DFT results

Ni3Mo2O8(TeO3) (C2/m) / r2SCAN+U / volume: 12.1 Å³/atom; vs measured: volume 12.08 Å³/atom (293 K, diffraction)
CuTi2N (150) surface (Cmcm) / DFT-r2SCAN / surface energy: 1.79 J/m2
Al23BiCa16O52 (I-4) / DFT-HSE06 / calculated band gap with spin-orbit coupling: 3.84 eV
Ti7Te (Fm-3m) / DFT-r2SCAN / elongation of the equilibrium shape: 1 / flatness of the equilibrium shape: 1 / mean surface energy of the equilibrium shape: 1.54 J/m² / formation energy of a 5 nm particle: 0.088 eV per atom
MoGe2 (P6222) / DFT-HSE06 / calculated least direct gap: 0.80 eV
Cd2RhPr (Cmcm) / DFT-r2SCAN / formation energy: -0.50 eV/atom
Nb8SnTi7Sb8O48 (1-10) surface (P1) / DFT-r2SCAN / surface energy: 0.87 J/m2
ZrSc4O (C2/m) / r2SCAN+rVV10 / bulk modulus: 84 GPa
CrBi17Y6O36 (120) surface (P1) / DFT-r2SCAN (remark: perhaps lowered by a distortion) / surface energy: 0.48 J/m2
rutile TiO2 (P42/mnm), interstitial Mg / DFT-r2SCAN (remark: may include the filling of a band) / binding energy of one added Mg atom: 1.20 eV / voltage for one added Mg atom: 0.60 V
AlCaSr2O4F (Ima2) / DFT-r2SCAN / density: 4.48 g/cm³ / energy above competing phases: 12 meV/atom / cohesive energy: 5.76 eV/atom
MgZnO2 (P3m1) / r2SCAN, at 300 K with vibrations / volume at 300 K with vibrations by r2SCAN: 11.92 Å³ per atom
ordered Hg0.4Cd0.4Zn0.2Te (I-4m2) / the study of doping limits (r2SCAN+rVV10, against HSE06's band edges) / n-type doping limit below the conduction-band bottom: -0.10 eV / p-type doping limit above the valence-band top: -0.35 eV / lower doping limit: -0.35 eV
InYTe3 (R3m) / r2SCAN+rVV10 / density: 5.52 g/cm³ / energy above competing phases: 20 meV/atom / cohesive energy: 3.93 eV/atom
Ba4PtO6 (R-3c), (11-20) surface / DFT-r2SCAN / surface energy: 0.70 J/m2
Zr2PSe2 (R-3m), (0001) surface / r2SCAN+rVV10 / surface energy: 0.19 J/m2